Computed values

Cu2V3NbO8 (R-3m) by PBE+U => magnetic moment 0.00 μB/atom
SrPbRu2O6 (P4/mmm) by DFT-PBE => formation energy -1.36 eV/atom
R-MnO2, -3% isotropic strain within the (001) plane by DFT-PBE => volume 10.0 Å³/atom [observed: unstrained MnO2 (Pnma): volume 9.87 Å³/atom (diffraction)]
ordered Ga0.5Al0.5Ni (Fm-3m) by WC => formation energy -0.53 eV/atom